Compound & Symmetry & System & Functional & Remark & Result & lab value \\
\hline
CdPb2I6 & P-31m & at 1.5 GPa & rVV10 & - & lowest optical phonon frequency at Γ (imaginary shown as negative) 13.62 cm^-1 & - \\
V3B4 & Immm & -2% uniaxial strain along [100] & DFT-r2SCAN & - & average volume per atom 8.3 Å³ per atom & unstrained V3B4 (Immm): volume = 8.62 Å³/atom (295 K, diffraction) \\
Cd2SeTe & Pmn21 & - & DFT-HSE06 & - & computed energy gap 1.28 eV & - \\
Ni3SnN & Pm-3m & +1.5% biaxial strain in the (111) plane & DFT-PBEsol & without LO-TO splitting & maximum zone-center phonon frequency (no LO-TO splitting) 493 cm^-1 & - \\
Sc4In3YTe4 & I4mm & - & r2SCAN+rVV10 & - & DOS within ~0.4 eV of EF 0.816 states/eV per atom & - \\
Zn4VTi & F-43m & - & DFT-HSE06 & not the ground state & computed energy gap 0.00 eV & - \\
KNaCu2Te2 & P-3m1 & - & DFT-HSE06 & - & computed minimum direct band gap 1.658 eV & - \\
NbTe2Br2 & P-1 & +1.5% biaxial strain in the (001) plane & optB88-vdW & - & computed minimum direct band gap 0.474 eV & - \\